Computed values

Li2NbO6Sb (R3, no. 146) was studied in DFT (PBEsol), where its average volume per atom equals 11.2 Å³ per atom.
Within PET-OMat-S (machine-learned potential), argutite (germanium dioxide) (ε_[110] = -0.75%, uniaxial) is found to have an average volume per atom of 9.7 Å³ per atom. When unstrained GeO2 (P42/mnm) is measured, the volume is 9.26 Å³/atom (diffraction).
Within SevenNet-0 (machine-learned potential), Heusler Co2SnTi is found to have a modulus of rigidity (Hill average) of 15.00 GPa, a Young's modulus (Voigt–Reuss–Hill average) of 43.67 GPa, a C11 of 165.6 GPa, a C12 of 162.7 GPa, a C44 of 43.27 GPa and a VRH Poisson's ratio of 0.456.
Within PET-OMat-S (machine-learned potential), cubic cesium tin bromide (Pm-3m, no. 221) (ε_[110] = -2%, uniaxial) is found to have an E_strained − E_unstrained of 0.840 meV per atom and a σ (uniaxial, tension positive) of -0.331 GPa.
trigonal tellurium (biaxial ε_∥ = +1.5%, (10-10) plane) was studied in DFT (PBE) (remark: without LO-TO splitting), where its highest-frequency Γ mode without LO–TO splitting equals 129 cm⁻¹. When unstrained Te (P3221) is measured, the highest zone-centre phonon is 142 cm⁻¹ (Raman).
Ba3SeTe2 (P3m1, no. 156) (12% unlike-species pairs, P3m1 ordering) was studied in DFT (PBEsol), where its formation energy per atom equals -1.81 eV/atom.
Within DFT (PBEsol), Li2TaNbO6 (R3) is found to have an average volume per atom of 11.1 Å³ per atom.
Within r2SCAN meta-GGA, Cu2ZnGeTe4 (I-42m) (-1.5% uniaxial strain along [001]) (remark: without LO-TO splitting) is found to have a highest-frequency Γ mode without LO–TO splitting of 223 cm⁻¹.
ordered Cd0.1Zn0.9 (Amm2, no. 38) (at 2.5 gigapascals) was studied in PET-MAD-S 1.6 (machine-learned potential) (remark: doubtful: it relaxed to a cell whose proportions differ from the given one's by over 8%), where its average volume per atom equals 14.6 Å³ per atom.
GeNi3Si (Cmcm, no. 63) (+3% shear, axes [001] and [100]) was studied in DFT-LDA, where its density of states within about 0.2 eV of the Fermi energy equals 0.403 states/eV per atom.
Within r2SCAN meta-GGA, 2H-tungsten diselenide (P6_3/mmc, no. 194) (at 2 gigapascals) is found to have a calculated E_g (direct) of 1.675 eV. Measurements on WSe2 (2H, P63/mmc) at ambient pressure find a smallest direct gap of 1.71 eV (77 K, A exciton transition energy, exciton binding not added).
WMoO6 (Pmm2) (+2% biaxial strain in the (010) plane) was studied in HSE06@PBE, where its calculated VBM–CBM gap equals 1.82 eV.
ZrTiO4 (Cmmm) (+1% biaxial strain in the (001) plane, other dimensions held) was studied in DFT (PBEsol), where its hole effective mass m_h* harmonically averaged over directions equals 2.136 m0, its E_strained − E_unstrained equals 2.861 meV per atom and its mean in-plane normal stress in the tension-positive convention equals 4.362 GPa.
Within PBE+D3(BJ), ordered MoSe1.5Te0.5 (P3m1, no. 156) (biaxial ε_∥ = +0.5%, (0001) plane) (remark: doubtful) is found to have a total (electronic + ionic) dielectric constant of 16.4.
ordered K0.5Na1.5Ga3 (I4mm, no. 107) (biaxial ε_∥ = -3%, (001) plane) was studied in DFT-LDA (remark: doubtful), where its E_strained − E_unstrained equals 14.83 meV per atom.
Within GFN1-xTB (tight binding), GeSi7 (I-42m) is found to have a Debye temperature from elastic wave velocities of 498.5 K.
Within DFT-LDA, B2NP (P-6m2, no. 187) is found to have a lowest optical-branch frequency at the BZ center (negative for an imaginary mode) of -235.1 cm⁻¹.
Within PET-OMAD-S (machine-learned potential), ZrNbNi2 (Pm) (-3.6% uniaxial strain along [010]) is found to have an average volume per atom of 15.0 Å³ per atom.
Within DFT (PBE), C2Si (P3m1, no. 156) (biaxial ε_∥ = -3.6%, (0001) plane) is found to have a calculated VBM–CBM gap of 0.80 eV.
rock-salt CaS (Fm-3m) was studied in PBE+D3, where its average electron effective mass equals 0.41 m0.
Within DFT (PBE), FeLa2O6Sc (P4/mmm, no. 123) is found to have a density of states within about 0.2 eV of the Fermi energy of 0.430 states/eV per atom and an electron spin polarization in an energy window around E_F of -77.30 %.
Co2FP (R-3m, no. 166) (at 4 gigapascals) was studied in DFT-LDA, where its average volume per atom equals 9.6 Å³ per atom.
Within DFT-LDA, sodium metaphosphate (R3m, no. 160) is found to have a hole effective mass m_h* harmonically averaged over directions of 2.197 m0.
AgAlCu2 (F-43m, no. 216) was studied in DFT (PBE), where its formation energy per atom equals -0.06 eV/atom.
Ge3N2O3 (Cmc2_1, no. 36) was studied in MACE-MPA-0 (machine-learned potential), where its bulk modulus K equals 145 GPa.
Within DFT (PBE), FeAg3InAl5 (P3m1) is found to have an average volume per atom of 17.7 Å³ per atom.
LiZn (Cmmm, no. 65) was studied in MACE-MPA-0 (machine-learned potential), where its E − E(Fd-3m ordering) equals 61.19 meV per atom.
iron palladium (Pm-3m, no. 221) was studied in r2SCAN meta-GGA (remark: not the ground state), where its formation energy per atom equals -0.02 eV/atom.
CrMn2O6Tl (P2_1/c, no. 14) was studied in PBE+U, where its largest local spin magnetic moment μ_spin equals 3.920 μB.
B4Co3FeY2 (C222, no. 21) (+3.6% [001] uniaxial strain, lateral dimensions fixed) was studied in revPBE, where its calculated VBM–CBM gap equals 0.00 eV.
Within r2SCAN+rVV10, C2Cs2Pt (P-3m1, no. 164) is found to have a formation energy per atom of -0.20 eV/atom.
Within PET-OMat-S+D3(BJ) (machine-learned potential), PtSiZr (F-43m, no. 216) (in the unit cell of TiPtSi) (remark: without LO-TO splitting) is found to have a highest-frequency Γ mode without LO–TO splitting of 337 cm⁻¹.